Calculated properties

At the GGA-PBEsol level, MnSbO3 [R3m] (-1% biaxial strain in the (0001) plane) shows a cell length a of 5.489 Å, a c-axis length of 7.095 Å, a mass per unit volume of 6.046 g/cm3, a mean nearest-neighbour distance of 1.962 Å, a minimum distance from Sb to its nearest neighbors of 2.077 Å and a distance from antimony to the furthest atom in its first coordination sphere of 2.077 Å.
At the GGA-PBEsol level, AgBiO₂ [P4mm] shows a cell length a of 4.042 Å, a mass per unit volume of 9.705 g/cm3, a mean nearest-neighbour distance of 2.276 Å, a minimum distance from Ag to its nearest neighbors of 2.306 Å and a distance from silver to the furthest atom in its first coordination sphere of 2.306 Å.
At the GGA-PBEsol level, FeCo2Ni [P-6m2] shows a cell length a of 2.456 Å, a c-axis length of 8.102 Å, a mass per unit volume of 9.117 g/cm3 and a mean nearest-neighbour distance of 2.448 Å.
At the GGA-PBE level, Al₃SbP₂ [Cc] shows a cell length a of 7.018 Å, a lattice constant b of 12.18 Å, a c-axis length of 7.003 Å, a mass per unit volume of 3.109 g/cm3, a mean nearest-neighbour distance of 2.431 Å and a conventional unit cell angle β of 109.2 deg.
According to GGA-PBEsol, B₆PN₅ [P31m] has a cell length a of 4.614 Å, a c-axis length of 4.411 Å, a mass per unit volume of 3.388 g/cm3 and a mean nearest-neighbour distance of 1.611 Å.
At the LDA level, In₂Al₂N₃P [Pmm2] shows a cell length a of 3.390 Å, a lattice constant b of 3.506 Å, a c-axis length of 9.785 Å, a mass per unit volume of 5.092 g/cm3, a mean nearest-neighbour distance of 2.032 Å and a minimum distance from N to its nearest neighbors of 1.921 Å.
At the PBE+D3(BJ) level, GaS [R3̄m] shows a cell length a of 3.601 Å, a c-axis length of 23.07 Å, a mass per unit volume of 3.915 g/cm3, a mean nearest-neighbour distance of 2.344 Å and a min. NN distance for Ga of 2.344 Å. In the lab, it shows a = 3.605, c = 23.45 Å (3-layer polytype, powder X-ray diffraction). In the lab, GaS (P63/mmc) shows a density of 3.86 g/cm³ (298 K).
According to GGA-PBEsol, TiNbCo₄Al₂ [Pmm2] (-1% uniaxial strain along [001]) has a cell length a of 3.666 Å, a lattice constant b of 3.854 Å, a c-axis length of 7.081 Å, a mass per unit volume of 7.144 g/cm3, a mean nearest-neighbour distance of 2.465 Å and a minimum distance from Ti to its nearest neighbors of 2.379 Å.
At the GGA-PBEsol level, NbRuN2 [P-6] (at 4.5 GPa) shows a cell length a of 5.089 Å, a c-axis length of 5.686 Å, a mass per unit volume of 8.673 g/cm3, a mean nearest-neighbour distance of 2.005 Å, a minimum distance from Nb to its nearest neighbors of 2.119 Å and a distance from niobium to the furthest atom in its first coordination sphere of 2.144 Å.
At the GGA-PBE level, In₂AlNAs₂ [P3m1] (at 4.5 GPa) shows a cell length a of 3.835 Å, a c-axis length of 9.985 Å, a mass per unit volume of 5.489 g/cm3, a mean nearest-neighbour distance of 2.345 Å and a mean bond length between the Al site and its 4 nearest neighbours of 2.291 Å.
At the GGA-PBEsol level, LuGaO₃ [P3m1] (-1.2% biaxial strain in the (0001) plane) (remark: doubtful) shows a cell length a of 3.264 Å, a c-axis length of 6.457 Å and a mean nearest-neighbour distance of 1.958 Å.
At the GGA-PBEsol level, Fe₃Al [Fm3̄m] (at 12 GPa) shows a cell length a of 5.560 Å, a mass per unit volume of 7.519 g/cm3, a mean nearest-neighbour distance of 2.407 Å and a mean bond length between the Fe site and its 8 nearest neighbours of 2.407 Å. Measurements on Fe3Al (DO3, Fm-3m) at ambient pressure find a density of 6720 kg/m³ (nominal Fe3Al, alloy listed with about 2.5 wt% Cr and 1 wt% Nb). Measurements on Fe3Al (cubic, Fm-3m) at ambient pressure find a = 5.812 Å.
At the GGA-PBEsol level, CaZrPt2Pb [Cmmm] (at 2 GPa) shows a cell length a of 10.52 Å, a lattice constant b of 11.21 Å, a c-axis length of 3.450 Å, a mass per unit volume of 11.90 g/cm3, a mean nearest-neighbour distance of 2.802 Å and a mean bond length between the Pt site and its 9 nearest neighbours of 2.883 Å.
At the GGA-PBEsol level, Y₂Sc₃N₅ [R3̄m] shows a cell length a of 3.275 Å, a c-axis length of 40.09 Å, a mass per unit volume of 5.120 g/cm3 and a mean nearest-neighbour distance of 2.298 Å.
At the LDA level, gahnite (ZnAl₂O₄) shows a cell length a of 8.025 Å, a mass per unit volume of 4.712 g/cm3 and a mean nearest-neighbour distance of 1.906 Å. When it is measured, a = 8.06 Å (spinel) and the density is 4.55 g/cm³ (gahnite, given as specific gravity).
According to GGA-PBE, PtNiSi [F4̄3m] has a cell length a of 5.617 Å, a mass per unit volume of 10.57 g/cm3, a mean nearest-neighbour distance of 2.432 Å, a minimum distance from Si to its nearest neighbors of 2.432 Å and a distance from silicon to the furthest atom in its first coordination sphere of 2.432 Å.
According to GGA-PBEsol, RbSO₂F [P2₁/m] (+1% biaxial strain in the (001) plane) has a cell length a of 4.773 Å, a lattice constant b of 5.988 Å, a c-axis length of 7.090 Å, a mass per unit volume of 2.888 g/cm3, a mean nearest-neighbour distance of 1.831 Å and a minimum distance from S to its nearest neighbors of 1.477 Å. In the lab, RbSO2F (P21/m) shows a = 7.175, b = 5.859, c = 4.842 Å (on the paper's own axes).
At the GGA-PBEsol level, a freestanding sheet of MoReTe₄ shows a cell length a of 3.348 Å, a lattice constant b of 6.167 Å, a mean nearest-neighbour distance of 2.677 Å, a vertical height h between the lowest and highest atoms of 4.023 Å, a minimum distance from Mo to its nearest neighbors of 2.713 Å and a distance from molybdenum to the furthest atom in its first coordination sphere of 2.942 Å.
According to LDA, tetragonal KNbO₃ (+2.25% biaxial strain in the (001) plane) has a cell length a of 4.036 Å, a c-axis length of 3.939 Å, a mass per unit volume of 4.659 g/cm3, a mean nearest-neighbour distance of 2.132 Å, a distance from niobium to the furthest atom in its first coordination sphere of 2.025 Å and a (001) out-of-plane strain of -1.351 %. As measured, unstrained KNbO3 (perovskite type) has a density of 4.62 g/cm³ (X-ray cell volume). As measured, unstrained KNbO3 (tetragonal perovskite, P4mm) has a = 4.002, c = 4.064 Å.
According to GGA-PBE, TaV₂MoSe₆ [R3] (+2.25% biaxial strain in the (0001) plane) (remark: doubtful) has a cell length a of 6.480 Å, a c-axis length of 17.17 Å, a mass per unit volume of 6.804 g/cm3, a mean nearest-neighbour distance of 2.560 Å, a minimum distance from V to its nearest neighbors of 2.548 Å and a distance from vanadium to the furthest atom in its first coordination sphere of 2.839 Å.
At the GGA-PBEsol level, In₂GaAlS₆ [Cm] (+2% biaxial strain in the (010) plane) shows a cell length a of 13.29 Å, a lattice constant b of 3.636 Å, a c-axis length of 10.20 Å, a mass per unit volume of 3.821 g/cm3, a mean nearest-neighbour distance of 2.403 Å and a minimum distance from In to its nearest neighbors of 2.486 Å.
According to GGA-PBE, CaNiGa₉ [P6₃/mmc] has a cell length a of 7.700 Å and a c-axis length of 7.860 Å.
According to PBE+D3(BJ), LiZr₄N₄Cl₄ [R3̄m] (+1.5% biaxial strain in the (0001) plane) has a cell length a of 3.692 Å, a c-axis length of 55.55 Å, a mass per unit volume of 4.328 g/cm3, a mean nearest-neighbour distance of 2.307 Å, a minimum distance from Zr to its nearest neighbors of 2.049 Å and a distance from zirconium to the furthest atom in its first coordination sphere of 2.202 Å.
At the r²SCAN level, Ba₂ZrTiO₆ [P4/mmm] (+3% uniaxial strain along [001]) shows a cell length a of 4.090 Å, a c-axis length of 8.410 Å, a mass per unit volume of 6.015 g/cm3, a mean nearest-neighbour distance of 2.194 Å, a minimum distance from O to its nearest neighbors of 1.994 Å and a distance from oxygen to the furthest atom in its first coordination sphere of 2.211 Å.
At the GGA-PBE level, Hf₂Cr₃Ru [P6₃/mmc] shows a cell length a of 4.968 Å and a c-axis length of 8.521 Å.
According to GGA-PBEsol, orthorhombic NiGe has a cell length a of 5.298 Å, a lattice constant b of 3.460 Å, a c-axis length of 5.726 Å, a mass per unit volume of 8.312 g/cm3, a mean nearest-neighbour distance of 2.324 Å and a minimum distance from Ge to its nearest neighbors of 2.324 Å. Experiment gives NiGe (Pnma) a = 5.381, b = 3.428, c = 5.811 Å (diffraction, on the paper's own axes).
According to r²SCAN, InGaAlAs₃ [Cm] has a cell length a of 13.63 Å, a lattice constant b of 4.104 Å, a c-axis length of 5.824 Å, a mass per unit volume of 4.919 g/cm3, a mean nearest-neighbour distance of 2.481 Å and a conventional unit cell angle β of 115.3 deg.
At the r²SCAN level, Ga₃Te₄ [Fd3̄m] shows a cell length a of 11.73 Å, a mass per unit volume of 5.924 g/cm3 and a mean nearest-neighbour distance of 2.725 Å.
At the GGA-PBEsol level, InGaPAs [P3m1] shows a cell length a of 4.056 Å, a c-axis length of 6.743 Å, a mass per unit volume of 5.021 g/cm3, a mean nearest-neighbour distance of 2.472 Å, a minimum distance from As to its nearest neighbors of 2.450 Å and a distance from arsenic to the furthest atom in its first coordination sphere of 2.563 Å.
At the GGA-PBEsol level, GaAlAsSb [R3m] (+2% uniaxial strain along [0001]) shows a cell length a of 4.155 Å, a c-axis length of 20.89 Å, a mass per unit volume of 4.679 g/cm3, a mean nearest-neighbour distance of 2.522 Å, a minimum distance from Sb to its nearest neighbors of 2.599 Å and a distance from antimony to the furthest atom in its first coordination sphere of 2.703 Å.
At the PBE+U level, EuPt2S2Se [P41212] shows a cell length a of 7.272 Å and a c-axis length of 12.29 Å.
According to PBE+D3(BJ), Be₃CS [P3m1] (-3.6% biaxial strain in the (0001) plane) has a cell length a of 3.010 Å, a c-axis length of 5.900 Å, a mass per unit volume of 2.550 g/cm3, a mean nearest-neighbour distance of 1.864 Å, a minimum distance from Be to its nearest neighbors of 1.820 Å and a (0001) out-of-plane strain of -1.796 %.